{"formula": "InS", "sg": "P-6m2", "case": "on the lattice of InSe", "xc": "r2SCAN+D3(BJ)", "computed band gap [eV]": 0.88, "lab value": "unstrained InS (orthorhombic, Pnnm): band gap = 2.11 eV (single crystal, 10 K, optical absorption)"}
{"formula": "tetragonal TiNbS", "sg": "P4/nmm", "xc": "r2SCAN+D3(BJ)", "computed band gap [eV]": 0.00}
{"formula": "rhombohedral CaAl2P2", "sg": "R-3m", "case": "with the lattice vectors of CaAl2As2", "xc": "LDA", "remark": "doubtful: the gap is so narrow that the bands may be crossed or inverted", "computed band gap [eV]": 0.07}
{"formula": "CdSbO2F", "sg": "P21/m", "case": "+0.5% biaxial strain in the (100) plane", "xc": "HSE06+D3(BJ)", "computed band gap [eV]": 3.18}
{"formula": "trigonal Ta2Nb3WC6", "sg": "P3m1", "xc": "v2-sregTM", "computed band gap [eV]": 0.00}
{"formula": "tetragonal Ti2NbSi2", "sg": "P4/mbm", "xc": "HSE06", "computed band gap [eV]": 0.00}
{"formula": "tetragonal Cs2AlBr5", "sg": "P4/mmm", "xc": "DSH", "computed band gap [eV]": 5.70}
{"formula": "hexagonal VP2", "sg": "P6/mmm", "xc": "HSE12s", "computed band gap [eV]": 0.00}
{"formula": "Sc4PSb3", "sg": "Cmmm", "xc": "HSE06", "computed band gap [eV]": 0.00}
{"formula": "rhombohedral ordered Cd0.25Zn0.75Se0.75Te0.25", "sg": "R3m", "xc": "r2SCAN", "computed band gap [eV]": 1.02}
{"formula": "GdSnO", "sg": "P4/nmm", "xc": "PBEsol+SOC", "computed band gap [eV]": 0.00}
{"formula": "2H-CuAlO2", "sg": "P63/mmc", "xc": "PBEsol", "computed band gap [eV]": 1.96}
{"formula": "cubic La4C3", "sg": "I-43d", "xc": "SCAN", "computed band gap [eV]": 0.39}
{"formula": "rhombohedral Ra2AsI", "sg": "R-3m", "xc": "HSE06", "computed band gap [eV]": 1.94}
{"formula": "Zr2Au2GaAl", "sg": "P-6m2", "xc": "HISS", "computed band gap [eV]": 0.00}
{"formula": "tetragonal SrMoO4", "case": "(100) plane strained biaxially by +3%", "xc": "DD-RSH-CAM", "computed band gap [eV]": 7.09}